* Al1 Ir2 Ti1 (Fm-3m, cubic), same cell size and shape as TiCo2Al: rVV10 density of states within about 0.2 eV of the Fermi level 1.129 states/eV per atom, mean Fermi velocity 2.361 10⁵ m/s
* Hf1 S6 V2 (P-31m, trigonal): rVV10 energy of formation -1.2 eV per atom
* Sc2CrN3 (I4/mmm): r2SCAN meta-GGA (remark: not the ground state) energy of formation -1.7 eV per atom
* AlTiZnGa (Pmmm): HSE06 hybrid DFT (remark: without LO-TO splitting) top optical phonon 340 cm⁻¹
* Pd2 Ta3 Zn1 (P4mm, tetragonal): HSE06 hybrid DFT density of states within about 0.2 eV of the Fermi level 0.648 states/eV per atom
* Tl4Bi (P-3m1): HISS density of states within about 0.2 eV of the Fermi level 0.379 states/eV per atom
* Cu1 Hf3 Rh2 (P4/mmm, tetragonal), same cell size and shape as Hf3Co2Cu: HSE06 hybrid DFT (remark: without LO-TO splitting) top optical phonon 180 cm⁻¹
* H6 K2 Sn1 (P-3m1, trigonal): DFT-LDA volume 13 Å³ per atom
* Cd6ZnTe7 (R3m): Stillinger-Weber (force field) elastic constant C44 17.44 GPa, Poisson's ratio (Hill average) 0.305, longitudinal speed of sound in a polycrystal 3.482 km/s, transverse speed of sound in a polycrystal 1.845 km/s, elastic Debye temperature 191.2 K
* P2 Rh2 Sr1 (P3_221, trigonal): optB88-vdW energy of formation -1.0 eV per atom
* kesterite Cu2ZnGeS4, +3% biaxial strain parallel to (110): HSE06 hybrid DFT volume 20 Å³ per atom
* Al1 La1 Y1 Zn1 (F-43m, cubic): HISS calculated band gap 0.0 eV
* N2 O1 Ti2 (I4/mmm, tetragonal): DFT (PBEsol) lowest optical phonon at the zone centre (negative if imaginary) 201.9 cm⁻¹
* Au1 K1 Mg1 Se2 (P2/c, monoclinic): DFT (PBEsol) mean electronic relative permittivity 5.301, long-wavelength refractive index (mean over directions) 2.303
* As1 Ga4 N2 P1 (Pm, monoclinic): HSE06 hybrid DFT volume 16 Å³ per atom
* H5NCl2 (Imm2): DD-PBE0 calculated smallest direct gap 9.070 eV
* ordered Pb2CdSe2.5Te0.5 (P-3m1, trigonal), +0.75% biaxial strain parallel to (0001): HSE06 hybrid DFT (remark: without LO-TO splitting) top optical phonon 154 cm⁻¹
* Al1 Co4 Ge1 In2 (Pmmm, orthorhombic), +4.5% biaxial strain parallel to (001): r2SCAN meta-GGA longest distance from Co to its first shell of neighbours 3.137 Å, strain normal to the (001) plane -3.313 %
* C1 Co2 (Pnnm, orthorhombic), (001) plane strained biaxially by -2.25%, remaining dimensions unchanged: HSE06 hybrid DFT (remark: without LO-TO splitting) top optical phonon 733 cm⁻¹
* Al1 Mg2 Na1 S4 (I-42m, tetragonal): DSH calculated band gap 5.5 eV
* ordered Sn0.5Ge0.5 (P3m1, trigonal): DFT (PBEsol) (remark: without LO-TO splitting) top optical phonon 248 cm⁻¹
* infinite-layer CaCuO2, +2% biaxial strain parallel to (100): HSE06 hybrid DFT volume 12 Å³ per atom
* ordered ZnSe0.125Te0.875 (P3m1, trigonal), -2% biaxial strain parallel to (10-10): Stillinger-Weber (force field) volume 27 Å³ per atom
* LaYSeTe (R3m): HSE06 hybrid DFT lowest optical phonon at the zone centre (negative if imaginary) 109.8 cm⁻¹
* Cl6 Li2 Zr1 (R-3, rhombohedral): DFT-LDA energy of formation -2.0 eV per atom
* Cr1 O4 Sr1 (I4_1/amd, tetragonal): DFT-LDA (remark: doubtful: it includes the strain energy of another functional's geometry) energy of formation -2.9 eV per atom [experiment: Cr1 O4 Sr1 (monoclinic, P21/c): formation enthalpy = -1435 kJ/mol, or -2.479 eV/atom]
* ordered ZnGeP1.5Sb0.5 (C2, monoclinic): DFT (PBEsol) (remark: doubtful) static permittivity 17
* ScInN2 (P3m1): PET-OMat-S (machine-learned potential) volume 15 Å³ per atom
* Ga5 Y1 Zn1 (P4/mmm, tetragonal): DFT (PBEsol) (remark: without LO-TO splitting) top optical phonon 222 cm⁻¹
* Cs2NaScH6 (Fm-3m): r2SCAN meta-GGA hole mass (harmonic mean over directions) 1.708 m_e
* Ag3 Mg1 (P6_3/mmc, hexagonal): DFT (PBEsol) volume 17 Å³ per atom [experiment: Ag3 Mg1 (Pm-3m): volume = 17.34 Å³/atom (diffraction)]
* Ti2V2Pt (I4/mmm): DFT (PBEsol) energy of formation -0.4 eV per atom